When Cd2SSe (#115) ((110) in-plane biaxial strain of +3%) is calculated with HSE06@PBE, the theoretical band gap is 1.33 eV.

When Co12ZnAl3 (P4/mmm) is calculated with GGA-PBE, the theoretical band gap is 0.00 eV.

When HfOS (#198) ((001) in-plane biaxial strain of -0.75%) is calculated with PBE0@PBE, the theoretical band gap is 4.72 eV.

When SrAu2 (#191) ((0001) in-plane biaxial strain of -1%) is calculated with PBE+D3(BJ), the theoretical band gap is 0.00 eV.

We ran optB88-vdW on CuAu-type CuInSe2 and found that its theoretical band gap is 0.00 eV. As measured, CuInSe2 (chalcopyrite, I-42d) has a band gap of 1.02 eV (approximate).

We ran HSE06 hybrid DFT on LuCuNI (P3m1) and found that its theoretical band gap is 2.30 eV.

We ran HSE06 hybrid DFT on ZnGeN2 (#160) and found that its theoretical band gap is 0.51 eV. In the lab, ZnGeN2 (Pna21) shows a band gap of 3.3 eV (approximate value).

We ran DFT-LDA on SiGe (#187) (-0.8% strain applied along the [11-20] axis) and found that its theoretical band gap is 0.00 eV. Experimentally, Si0.5Ge0.5 (alloy, amorphous) has an optical gap of 1.45 eV (film, hydrogenated a-Si,Ge:H, about 50 at.% Ge, glow discharge, Tauc plot).

When InYAs2N4 (#25) (lattice parameters set to InYAl2N4 values) is calculated with AM05, the theoretical band gap is 0.00 eV.

When tetragonal WO3 (#129) is calculated with r2SCAN meta-GGA, the theoretical band gap is 0.91 eV. In the lab, WO3 (monoclinic, P21/c) shows a band gap of 2.61 eV (powder, UV-vis diffuse reflectance).

We ran HSE06@PBE on SnWO5 (#107) and found that its theoretical band gap is 4.03 eV.

We ran DFT-LDA on SnSiO4 (#65) and found that its theoretical band gap is 2.49 eV.

We ran HSE06 hybrid DFT on Ge2GaSbTe5 (Cm) and found that its theoretical band gap is 0.39 eV.

When Ce3ZrO8 (#15) is calculated with GGA-PBEsol, the theoretical band gap is 1.90 eV.

When Ca4PBiO (I4mm) is calculated with GGA-PBEsol, the theoretical band gap is 1.06 eV.

We ran GGA-PBEsol on inverse Heusler Cr2CoAl (remark: doubtful) and found that its theoretical band gap is 0.00 eV.